At the AM05 level, Hf3ZrCN3 in P3m1 shows a D(E) averaged from about 0.2 eV below to about 0.2 eV above E<sub>F</sub> of 0.252 states/eV per atom.

At the PET-MAD-S 1.6 (machine-learned potential) level, AlC<sub>4</sub>Mo<sub>6</sub>Ru in No. 187 (remark: without LO-TO splitting) shows a highest Γ-point phonon frequency of 619 1/cm.

According to TASK, chalcopyrite CdP<sub>2</sub>Sn (+1.5% shear deformation between [110] and [001]) has a calculated energy gap of 1.37 eV. Experiment gives unstrained CdP2Sn (chalcopyrite, I-42d) a band gap of 1.17 eV.

At the r²SCAN level, MoSi<sub>8</sub>VW<sub>2</sub> in No. 123 shows a calculated energy gap of 0.00 eV.

At the r2SCAN+D3(BJ)+SOC level, Al<sub>2</sub>As<sub>3</sub>Ga<sub>2</sub>P in No. 160 shows a calculated minimum direct band gap of 1.496 eV.

According to r²SCAN, Ag<sub>2</sub>BaGeSSe<sub>3</sub> in No. 1 has a directionally averaged hole effective mass (harmonic mean) of 0.404 m0.

At the GGA-PBEsol level, O<sub>6</sub>PtSeSr in No. 149 shows a K<sub>0</sub> of 113 GPa.

At the PET-OMAD-S (machine-learned potential) level, rhombohedral GeTe (under biaxial strain of -1.6% in the (10-10) plane) shows an average lattice thermal conductivity at 300 K of 5.743 W m-1 K-1, a phonon thermal conductivity κ<sub>ph</sub> in the plane normal to c at 300 K of 5.804 W m-1 K-1, a κ<sub>ph</sub> ∥ c at 300 K of 5.620 W m-1 K-1 and a direction-averaged lattice contribution to the thermal conductivity at 300 K with every element isotopically pure of 5.871 W m-1 K-1. Measurements on unstrained GeTe (R3m) find a thermal conductivity of 4.4 W/(m K), a thermal conductivity of 1.75 W/(m K) (polycrystal, 295 K, less the electrons' part, laser flash) and a thermal conductivity of 2.04 W/(m K) (lattice part).

At the r²SCAN level, NiV<sub>5</sub> in No. 65 shows a D(E) averaged from about 0.2 eV below to about 0.2 eV above E<sub>F</sub> of 1.179 states/eV per atom.

At the PET-OMAD-S+D3(BJ) (machine-learned potential) level, AsBiSr<sub>2</sub>Zn in No. 11 shows a formation energy from the elements of -0.81 eV atom⁻¹.

At the DFT-LDA level, Rb2Ga2SiGe in P-6m2 (+1% biaxial strain in the (0001) plane) shows a V/N of 28.4 Å3/atom.

According to optB88-vdW, HgP<sub>2</sub> in No. 98 has a D(E) averaged from about 0.2 eV below to about 0.2 eV above E<sub>F</sub> of 0.087 states/eV per atom.